With PBEsol, we obtain for intermetallic Eu2Ag6AlGa3 [P-6m2, hexagonal] a crystal density of 8.387 g/cm^3, a mean NN distance of 2.771 Å, a lattice parameter a of 5.655 Å, a lattice constant c of 8.487 Å and a mean distance between the europium site and the 18 closest atoms of 3.445 Å.
With r2SCAN, we obtain for TaW2S4 [C2/m] a crystal density of 9.725 g/cm^3, a mean NN distance of 2.432 Å, a lattice parameter a of 13.38 Å, a unit cell dimension b of 3.134 Å, a lattice constant c of 5.997 Å and a β (conventional cell) of 113.2 °.
Calculations on intermetallic PdPtAgZn [I4/mmm, tetragonal] with r2SCAN yield a crystal density of 13.08 g/cm^3, a mean NN distance of 2.659 Å, a lattice parameter a of 4.121 Å, a lattice constant c of 14.20 Å and a mean distance between the zinc site and the 12 closest atoms of 2.705 Å.
Calculations on intermetallic LuRu [Pm-3m, cubic] with r2SCAN yield a crystal density of 12.61 g/cm^3, a mean NN distance of 2.869 Å, a lattice parameter a of 3.312 Å and a mean distance between the lutetium site and the 8 closest atoms of 2.869 Å. In experiments on it, a = 3.329 Å (diffraction).
Calculations on SrB2ZrS3O3 [P1] with r2SCAN yield a crystal density of 3.433 g/cm^3, a mean NN distance of 1.706 Å, a lattice parameter a of 5.517 Å, a unit cell dimension b of 5.565 Å, a lattice constant c of 6.986 Å and a mean distance between the strontium site and the 6 closest atoms of 2.857 Å.
Calculations on Sc3Li2Zn [P4/mmm] with PBEsol yield a crystal density of 3.020 g/cm^3, a mean NN distance of 2.923 Å, a lattice parameter a of 3.372 Å, a lattice constant c of 10.36 Å and a mean distance between the lithium site and the 8 closest atoms of 2.986 Å.
Calculations on Hg5S3SeTe [R3m, rhombohedral] with r2SCAN yield a crystal density of 7.609 g/cm^3, a mean NN distance of 2.608 Å, a lattice parameter a of 4.314 Å, a lattice constant c of 53.05 Å and a mean distance between the mercury site and the 4 closest atoms of 2.649 Å.
With PBEsol, we obtain for CTi2 [P-3m1, trigonal] a crystal density of 4.607 g/cm^3, a mean NN distance of 2.097 Å, a lattice parameter a of 3.032 Å, a lattice constant c of 4.877 Å and an average distance d_avg from Ti to the 3 nearest atoms of 2.097 Å.
Calculations on the lanthanum yttrium chloride La5YCl6 [Cm, monoclinic] with rVV10 yield a crystal density of 4.351 g/cm^3, a mean NN distance of 2.862 Å, a lattice parameter a of 6.866 Å, a unit cell dimension b of 11.89 Å, a lattice constant c of 9.592 Å and a β (conventional cell) of 103.8 °.
With r2SCAN, we obtain for intermetallic PdCd2Ga [Fmmm, orthorhombic] a crystal density of 9.237 g/cm^3, a mean NN distance of 2.735 Å, a lattice parameter a of 7.295 Å, a unit cell dimension b of 8.805 Å, a lattice constant c of 8.978 Å and an avg. 1NN shell distance (Cd site) of 2.993 Å.
With r2SCAN, we obtain for SbGaF6 [R-3, rhombohedral] a crystal density of 4.459 g/cm^3, a mean NN distance of 1.934 Å, a lattice parameter a of 5.246 Å, a lattice constant c of 14.32 Å and a mean distance between the gallium site and the 6 closest atoms of 1.895 Å.
Calculations on intermetallic Ti3Ru4Pt [Pmmm, orthorhombic] with r2SCAN yield a crystal density of 10.67 g/cm^3, a mean NN distance of 2.611 Å, a lattice parameter a of 3.166 Å, a unit cell dimension b of 4.278 Å, a lattice constant c of 8.537 Å and a mean distance between the platinum site and the 8 closest atoms of 2.679 Å.